Simulation summary

Ru4GeSi3 (No. 146) by DFT (PBEsol) → volume per atom 13.2 Å³ per atom
intermetallic TiAl (No. 187), +3% biaxial strain in the (0001) plane by r2SCAN meta-GGA → volume per atom 17.2 Å³ per atom
Ir2RhAl3 (P4/mmm) by DFT (PBE) → volume per atom 13.6 Å³ per atom
Ni3IrGeSi3 (No. 6) by SevenNet-0 (machine-learned potential) → volume per atom 13.2 Å³ per atom
HfTeF2 (No. 123), +2% biaxial strain in the (001) plane by DFT (PBEsol) → volume per atom 23.9 Å³ per atom
Hf2NbVN4 (hafnium niobium vanadium nitride) (No. 12), +1.6% uniaxial strain along [010] by DFT (PBEsol) → volume per atom 10.6 Å³ per atom
ErGd2Rh13C2 (erbium gadolinium rhodium carbide) (No. 191) by PBE+U → volume per atom 15.8 Å³ per atom
vacancy-ordered double perovskite SnCs2Cl6 by MACE-MPA-0 (machine-learned potential) → volume per atom 34.6 Å³ per atom; vs observed: volume = 30.97 Å³/atom (diffraction)